First-principles data

Task: estimate the PET-OMAD-S (machine-learned potential) result for hexagonal Ni4YB (P6/mmm, no. 191).
Answer: atomic volume 12.0 Å³ per atom

Task: estimate the CHGNet 0.3.0 (machine-learned potential) result for hexagonal W3TaC2 (P63/mmc, no. 194) (under an applied pressure of 12 GPa).
Answer: atomic volume 12.4 Å³ per atom

Experiment gives MgCl2 (P-3m1) a volume of 22.68 Å³/atom (diffraction).
Task: estimate the WC result for tetragonal MgCl2 (P42/mnm, no. 136).
Answer: atomic volume 21.7 Å³ per atom

Task: estimate the r2SCAN meta-GGA result for cubic K3Ba (Fm-3m, no. 225).
Answer: atomic volume 74.3 Å³ per atom

Q: What does PET-MAD-S 1.6+D3(BJ) (machine-learned potential) give for orthorhombic Sn2SiGeO8 (Pmmm, no. 47) (ε_[100] = +1%, uniaxial)?
A: The atomic volume is 10.4 Å³ per atom.

In the lab, HMnO2 (Pnma) shows a volume of 8.72 Å³/atom (diffraction).
Q: What does GGA-PBEsol give for α-HMnO2 (initial structure Pmc2_1) (remark: not the ground state)?
A: The atomic volume is 8.6 Å³ per atom.

Task: estimate the GGA-PBE result for orthorhombic Nb2TaC3 (Immm, no. 71) ((100)-plane biaxial strain: -3.6%).
Answer: atomic volume 10.7 Å³ per atom

Q: What does MACE-MPA-0 (machine-learned potential) give for orthorhombic NiIrMnNb (Pmm2, no. 25) (ε_[100] = -1%, uniaxial)?
A: The atomic volume is 14.2 Å³ per atom.

Task: estimate the rev-vdW-DF2 result for rhombohedral Ge2Sc2Te5 (R3m, no. 160).
Answer: atomic volume 28.8 Å³ per atom

As measured, SnRh2Mn (Fm-3m) has a volume of 15.27 Å³/atom (diffraction).
Q: What does GGA-PBE give for L21 SnRh2Mn?
A: The atomic volume is 15.6 Å³ per atom.

Task: estimate the PW91 result for Zn2SSe (R3m) (+1.2% uniaxial strain along [0001]).
Answer: atomic volume 21.9 Å³ per atom

Q: What does DFT-LDA give for trigonal Al4Te2SeS (P3m1, no. 156) (under an applied pressure of 2 GPa)?
A: The atomic volume is 24.4 Å³ per atom.